Calculated properties

Crystal & Symmetry & Case & Method & Theoretical E$_g$ [eV] & expt. \\
\hline
monoclinic CaGe$_2$O$_7$Zr & C2 & - & DSH & 7.75 & - \\
tetragonal Co$_4$Mn$_3$Sn & I4/mmm & - & PBEsol+DMFT & 0.00 & - \\
cubic O$_8$SiSn$_6$ & F$\bar{4}$3m & under 10 GPa & HISS & 1.42 & - \\
rhombohedral NbO$_3$Rb & R3m & - & r²SCAN0 & 5.13 & - \\
orthorhombic ordered Mg$_{0.5}$Zn$_{0.5}$S$_{0.25}$Te$_{0.75}$ & Pmm2 & ε_[100] = +2%, uniaxial & DFT (LDA) & 1.08 & - \\
K2HfF4BrCl & Cm & - & DD-PBE0 & 9.05 & - \\
monoclinic C$_6$LaRh$_3$Y$_2$ & C2 & - & rev-vdW-DF2 & 0.00 & - \\
Ti2C & R-3m & - & HSEsol & 0.00 & - \\
wurtzite MgO & - & - & DD-RSH-CAM & 7.21 & MgO (Fm-3m): band gap 7.8 eV \\
tetragonal Fe$_3$MoSi$_2$ & P4/mmm & ε_[001] = -0.8%, uniaxial & HISS & 0.00 & - \\
3R-CuLaO$_2$ & - & - & DFT-HSE06 & 3.88 & - \\
SrAu4In & F-43m & - & DFT-HSE06 & 0.00 & - \\